Simulation summary

Measurements on unstrained Si3Ta5 (α, Cr5B3 type, I4/mcm) find a = 6.516, c = 11.873 Å. Measurements on unstrained Si3Ta5 (α, I4/mcm) find a density of 13.1 g/cm³. LDA predicts that alpha-Si₃Ta₅ (#140) (+1% biaxial strain in the (001) plane) has a lattice constant a of 6.542 Å, a unit-cell parameter c of 11.67 Å, a ρ_calc of 13.15 g/cm³, a mean NN distance of 2.554 Å, a minimum first-shell distance around Si of 2.412 Å and a longest Si bond length in the first coordination shell of 2.917 Å.
PBE gives AgCuCl2 (P4/mmm) a lattice constant a of 3.831 Å, a unit-cell parameter c of 5.407 Å, a ρ_calc of 5.071 g/cm³ and a mean NN distance of 2.704 Å.
PBE predicts that Ba2CuS3 (P-6) has a lattice constant a of 7.250 Å, a unit-cell parameter c of 4.687 Å, a ρ_calc of 3.380 g/cm³, a mean NN distance of 2.505 Å, a minimum first-shell distance around Ba of 2.984 Å and a longest Ba bond length in the first coordination shell of 3.190 Å.
PBEsol predicts that monoclinic As₆GaIn₇Sb₂ (#6) (+1.6% biaxial strain in the (100) plane) has a lattice constant a of 10.57 Å, a unit-cell parameter b of 4.415 Å, a unit-cell parameter c of 10.83 Å, a ρ_calc of 5.495 g/cm³, a mean NN distance of 2.633 Å and a minimum first-shell distance around As of 2.472 Å.
PBE predicts that hexagonal BC₃Co₃Ho (#176) has a lattice constant a of 7.714 Å and a unit-cell parameter c of 3.198 Å.
PBEsol gives rhombohedral ordered GaAs₀.₆Sb₀.₄ (#160) a lattice constant a of 4.141 Å, a unit-cell parameter c of 50.55 Å, a ρ_calc of 5.421 g/cm³, a mean NN distance of 2.498 Å, a minimum first-shell distance around As of 2.442 Å and a longest As bond length in the first coordination shell of 2.507 Å.
As measured, TiO2 (C2/m) has a = 12.197, b = 3.754, c = 6.535 Å (on the paper's own axes) and a density of 3.73 g/cm³ (TiO2(B), monoclinic). PBE gives O₂Ti(B) (#12) a lattice constant a of 12.27 Å, a unit-cell parameter b of 3.755 Å, a unit-cell parameter c of 6.625 Å, a ρ_calc of 3.634 g/cm³, a mean NN distance of 1.861 Å and an angle β between the conventional lattice vectors a and c of 107.0 degrees.
As measured, unstrained HfO2 (phase not stated) has a density of 10.2 g/cm³. PBEsol predicts that tetragonal HfO₂ (-1.5% uniaxial strain along [001]) has a lattice constant a of 3.558 Å, a unit-cell parameter c of 5.054 Å, a ρ_calc of 10.92 g/cm³, a mean NN distance of 2.064 Å, a minimum first-shell distance around Hf of 2.064 Å and a longest Hf bond length in the first coordination shell of 2.064 Å.
PBE gives orthorhombic Ru₃Si₃VZr₂ (#38) (+2.4% biaxial strain in the (001) plane) a lattice constant a of 3.760 Å, a unit-cell parameter b of 11.47 Å, a unit-cell parameter c of 6.552 Å, a ρ_calc of 7.298 g/cm³, a mean NN distance of 2.544 Å and a minimum first-shell distance around Ru of 2.442 Å.
rev-vdW-DF2 gives AlB2N3 (Fmm2) a lattice constant a of 2.681 Å, a unit-cell parameter b of 6.792 Å, a unit-cell parameter c of 14.36 Å, a ρ_calc of 2.303 g/cm³ and a mean NN distance of 1.498 Å.
LDA gives orthorhombic O₄VW (#65) a lattice constant a of 6.582 Å, a unit-cell parameter b of 6.720 Å, a unit-cell parameter c of 2.705 Å, a ρ_calc of 8.292 g/cm³, a mean NN distance of 1.912 Å and a minimum first-shell distance around V of 1.901 Å.
PBE gives rhombohedral B₂CdO₆Zr (#148) (-1% biaxial strain in the (0001) plane) a lattice constant a of 4.896 Å, a unit-cell parameter c of 16.15 Å, a ρ_calc of 4.774 g/cm³, a mean NN distance of 1.552 Å, a minimum first-shell distance around O of 1.383 Å and a longest O bond length in the first coordination shell of 1.383 Å.
rev-vdW-DF2 predicts that tetragonal Cu₃O₈Sn₅ (#99) (-0.75% biaxial strain in the (001) plane) has a lattice constant a of 3.806 Å, a unit-cell parameter c of 18.11 Å, a ρ_calc of 5.774 g/cm³, a mean NN distance of 2.110 Å, a minimum first-shell distance around O of 1.940 Å and a longest O bond length in the first coordination shell of 2.253 Å.
PBEsol gives Ga2AlBN4 (Pm) a lattice constant a of 4.881 Å, a unit-cell parameter b of 3.014 Å, a unit-cell parameter c of 5.259 Å, a ρ_calc of 5.007 g/cm³, a mean NN distance of 1.742 Å and an angle β between the conventional lattice vectors a and c of 90.53 degrees.
PBE+U gives AgMnP2O7 (P21) a lattice constant a of 4.837 Å, a unit-cell parameter b of 8.446 Å, a unit-cell parameter c of 7.222 Å and an angle β between the conventional lattice vectors a and c of 107.1 degrees.
PBEsol gives tetragonal Ge₂PbSn (#115) (-2% uniaxial strain along [001]) a lattice constant a of 4.420 Å, a unit-cell parameter c of 6.086 Å, a ρ_calc of 6.582 g/cm³, a mean NN distance of 2.671 Å, a minimum first-shell distance around Ge of 2.658 Å and a longest Ge bond length in the first coordination shell of 2.708 Å.
PBE predicts that trigonal GeSn₂Te₃ (#164) (-1% uniaxial strain along [0001]) has a lattice constant a of 4.437 Å, a unit-cell parameter c of 10.81 Å, a ρ_calc of 6.243 g/cm³, a mean NN distance of 3.108 Å, a minimum first-shell distance around Te of 3.037 Å and a longest Te bond length in the first coordination shell of 3.183 Å.
PBE gives hexagonal Fe₃GeOS₄ (#187) (+2.4% biaxial strain in the (0001) plane) a lattice constant a of 7.207 Å, a unit-cell parameter c of 3.546 Å, a ρ_calc of 4.002 g/cm³, a mean NN distance of 2.246 Å, a minimum first-shell distance around S of 2.345 Å and a longest S bond length in the first coordination shell of 2.516 Å.
PBE predicts that SrCaO2 (R-3m) has a lattice constant a of 3.544 Å, a unit-cell parameter c of 17.40 Å, a ρ_calc of 4.203 g/cm³, a mean NN distance of 2.485 Å, a minimum first-shell distance around Sr of 2.555 Å and a longest Sr bond length in the first coordination shell of 2.555 Å.
PBE+D3(BJ) gives trigonal ordered WS₀.₂₅Se₁.₇₅ (#156) a lattice constant a of 3.264 Å, a unit-cell parameter c of 25.42 Å, a ρ_calc of 9.349 g/cm³, a mean NN distance of 2.515 Å, a minimum first-shell distance around Se of 2.533 Å and a longest Se bond length in the first coordination shell of 2.540 Å.
PBEsol gives GeSi2O6 (C222) (-0.5% biaxial strain in the (001) plane) a lattice constant a of 5.117 Å, a unit-cell parameter b of 9.003 Å, a unit-cell parameter c of 5.704 Å, a ρ_calc of 2.841 g/cm³, a mean NN distance of 1.629 Å and a minimum first-shell distance around Si of 1.613 Å.
PBEsol gives monoclinic ordered Sn₀.₃₇₅Si₀.₁₂₅Ge₀.₅ (#8) (-2.25% uniaxial strain along [010]) a lattice constant a of 14.17 Å, a unit-cell parameter b of 4.111 Å, a unit-cell parameter c of 7.381 Å, a ρ_calc of 5.286 g/cm³, a mean NN distance of 2.521 Å and a minimum first-shell distance around Ge of 2.473 Å.
PBE gives trigonal N₂SiZn (#156) (at 10 GPa) a lattice constant a of 3.014 Å, a unit-cell parameter c of 5.185 Å, a ρ_calc of 4.947 g/cm³, a mean NN distance of 1.768 Å and a mean bond length between the Zn site and its 4 nearest neighbours of 1.961 Å.
In the lab, unstrained MoN (phase not stated) shows a density of 9180 kg/m³. PBEsol gives hexagonal MoN (#194) (+1.6% uniaxial strain along [0001]) a lattice constant a of 2.822 Å, a unit-cell parameter c of 11.49 Å, a ρ_calc of 9.216 g/cm³, a mean NN distance of 2.155 Å, a minimum first-shell distance around Mo of 2.139 Å and a longest Mo bond length in the first coordination shell of 2.206 Å.